DFT results

Ba6Y2Cr4O15 (C2) was studied in r²SCAN, where its net magnetic moment μ equals 0.00 Bohr magnetons per atom.
Within PBE+U, Sr₂MnOsO₆ (I4/m) is found to have a net magnetic moment μ of 0.30 Bohr magnetons per atom.
Within PBE+U, V4Mn2Fe3O18 (P-1) is found to have a net magnetic moment μ of 0.07 Bohr magnetons per atom.
As measured, PtFe (P4/mmm) has a net moment of 1.7 μB/atom. PtFe (Pm-3m) was studied in GGA-PBE (remark: not the ground state), where its net magnetic moment μ equals 1.70 Bohr magnetons per atom.